At the r2SCAN meta-GGA level, KAg2PS4 (space group I-42m, No. 121) shows a volume per atom of 22.7 Å³/atom. Experimentally, it has a volume of 22.56 Å³/atom (diffraction). At the r²SCAN+rVV10 level, TaMoSe4 (space group R3m, No. 160) shows a volume per atom of 21.4 Å³/atom.